Simulation summary

| formula | space group | case | functional | remark | result | measured |
|---|---|---|---|---|---|---|
| CuGa2PS2 | I-4m2 | +4.5% axial strain along [001] at fixed cross-section | AM05 | - | computed bandgap 0.4 eV | - |
| beta-CuCNS | R3m | +1.6% uniaxial strain along [11-20], other dimensions held | WC | - | computed smallest direct gap 2.228 eV | CuCNS (rhombohedral beta-CuCNS, R3m): smallest direct gap = 3.84 eV (film, UV-vis absorption) |
| Ge2H4O2SSe | Pc | external pressure of 3 GPa | rVV10 | - | V/N 13 Å^3/atom | - |
| Mg5Pd4Pt | P4/mmm | - | HSE06 | doubtful | density of electronic states g(E) within roughly 0.2 eV on either side of the Fermi level 0.230 states/eV per atom | - |
| Fe2CoGe | F-43m | -2% (110) biaxial strain | MS-B86bl | - | density of electronic states g(E) within roughly 0.2 eV on either side of the Fermi level 0.361 states/eV per atom; mean carrier speed at the Fermi energy 4.514 10⁵ m/s; spin polarization near the Fermi level 57.95 %; highest spin magnetic moment among all atomic sites 2.684 μ_B | - |
| A-type yttrium(III) oxide | - | -3% axial strain along [11-20] at fixed cross-section | PBEsol | - | computed smallest direct gap 4.689 eV | unstrained Y2O3 (Ia-3): band gap = 5.6 eV (approximate) |
| SnSeTe | I212121 | - | PET-OMat-S (machine-learned potential) | - | V/N 38 Å^3/atom | - |
| Pb2Bi2S3Po2 | P-3m1 | - | PET-MAD-S 1.6 (machine-learned potential) | doubtful: it includes the strain energy of another functional's geometry | formation energy from the elements -0.4 eV atom⁻¹ | - |
| C10H8N2S | P-1 | external pressure of 4.5 GPa | rVV10 | - | hole effective mass (harmonic mean over directions) 2.683 m_0 | - |
| 1T-vanadium diselenide | - | external pressure of 0.5 GPa | optB88-vdW | - | net spin moment 0.3 μB per atom | - |
| sinoite (disilicon dinitride oxide) | - | strained +3.6% in shear between [100] and [010] | HSE06 | - | computed smallest direct gap 6.591 eV; hole effective mass (harmonic mean over directions) 2.121 m_0; strain-induced change in total energy 3.865 meV atom⁻¹; tangential stress 2.887 GPa | - |
| In3N2Sb | P31m | - | vdW-DF2 | - | density of electronic states g(E) within roughly 0.4 eV on either side of the Fermi level 0.229 states/eV per atom | - |
| Ni2Ge (dinickel germanide) | P-62m | - | PBEsol | - | V/N 12 Å^3/atom | - |
| C18H16N4O2 | P-1 | at 2 GPa | optB86b-vdW | doubtful | CBM effective mass 6.25 m_0 | - |
| RbPbBi | P63mc | +1% biaxial strain in the (11-20) plane | GW (G₀W₀@HSE06) | - | computed smallest direct gap 0.631 eV | - |
| Ti2FeIr2CuGa2 | I-4 | - | LDA | - | density of electronic states g(E) within roughly 0.4 eV on either side of the Fermi level 0.404 states/eV per atom | - |